crystal & symmetry & method & calculated band gap E$_{g}$ [eV] & lab value \\
\hline
Cl$_{8}$CsMn$_{2}$Sr & P$\bar{3}$, trigonal & HSE06 hybrid DFT & 0.0 & - \\
Nb$_{3}$O$_{12}$Sr$_{4}$V & Im$\bar{3}$m, cubic & HSE06 hybrid DFT & 0.0 & - \\
RuIrF6 & P312 & HSE06 hybrid DFT & 2.4 & - \\
Ag$_{2}$FeO$_{4}$Sc & P$\bar{3}$m1, trigonal & HSE06 hybrid DFT & 2.8 & - \\
lithium peroxide & C2/m, monoclinic & GW (G0W0@r²SCAN) & 6.7 & Li2O2 (P63/mmc): optical gap = 3.0 eV (powder, 295 K, UV/Vis diffuse reflectance) \\
Ag5BiSe4 & Immm & HSE06 hybrid DFT & 0.6 & - \\
Ba$_{2}$NpO$_{6}$Pt & C2/m, monoclinic & r²SCAN+U & 1.0 & - \\
RhSeBr & C2/m & HSE06 hybrid DFT & 1.7 & - \\
BaLa2Ga6 & P6/mmm & r2SCAN meta-GGA & 0.0 & - \\
HfP$_{6}$Sr$_{3}$Th$_{2}$ & C2/m, monoclinic & HSE06 hybrid DFT & 0.5 & - \\
F$_{4}$Pu$_{2}$Se & R$\bar{3}$m, rhombohedral & r2SCAN meta-GGA & 0.4 & - \\
C$_{12}$H$_{11}$NO$_{3}$ & P$\bar{1}$, triclinic & HSE06 hybrid DFT & 4.2 & - \\
InO$_{6}$Sr$_{2}$Ta & C2/m, monoclinic & HSE06 hybrid DFT & 5.8 & InO6Sr2Ta (P21/c): band gap = 3.84 eV (powder, diffuse reflectance) \\
Bi$_{2}$CuSbSe$_{5}$ & Cmc2$_{1}$, orthorhombic & HSE06 hybrid DFT & 0.7 & - \\
LiEuBS3 & Pnma & HSE06 hybrid DFT & 2.0 & - \\
AsKMg$_{4}$P$_{2}$ & P4/mmm, tetragonal & HSE06 hybrid DFT & 1.7 & - \\